Computed values

According to DFT (r2SCAN), AgBi<sub>2</sub>IrO<sub>6</sub> (R3, No. 146) has a volume of 14.2 Å³ per atom.

In experiments on HoTe2O5Cl (P-1), the volume is 16.47 Å³/atom (diffraction). At the r2SCAN+rVV10 level, HoTe2O5Cl (P-1) shows a volume of 16.2 Å³ per atom.

According to r2SCAN+rVV10, TiTeS (P2<sub>1</sub>/m, No. 11) has a volume of 24.3 Å³ per atom.

At the r2SCAN+U+rVV10 level, CsPb<sub>3</sub>Cu<sub>4</sub>Cl<sub>12</sub> (R32, No. 155) shows a volume of 30.8 Å³ per atom.

At the DFT (r2SCAN) level, ZrSiSb2 (Pm) shows a volume of 22.5 Å³ per atom.

At the DFT (r2SCAN) level, SrRu<sub>2</sub>Zn<sub>2</sub>C (P4/mmm, No. 123) shows a volume of 16.0 Å³ per atom.

At the DFT (r2SCAN) level, ScNiZnAl (F-43m) shows a volume of 14.6 Å³ per atom.

According to DFT (r2SCAN), BaMg<sub>3</sub>Ir (Pm-3m, No. 221) has a volume of 27.0 Å³ per atom.

Experimentally, Ca3Au (Pnma) has a volume of 33.03 Å³/atom (diffraction). At the DFT (r2SCAN) level, Ca3Au (Pnma) shows a volume of 32.9 Å³ per atom.

Experimentally, HgC4N3H5Cl2 (P21/m) has a volume of 12.69 Å³/atom (294 K, diffraction). According to r2SCAN+rVV10, HgC<sub>4</sub>N<sub>3</sub>H<sub>5</sub>Cl<sub>2</sub> (P2<sub>1</sub>/m, No. 11) has a volume of 12.1 Å³ per atom.

According to r2SCAN+rVV10, Fr<sub>3</sub>HI<sub>2</sub> (P-3m1, No. 164) has a volume of 50.0 Å³ per atom.

According to DFT (r2SCAN), La3Ni2Ru (P4/mmm) has a volume of 22.1 Å³ per atom.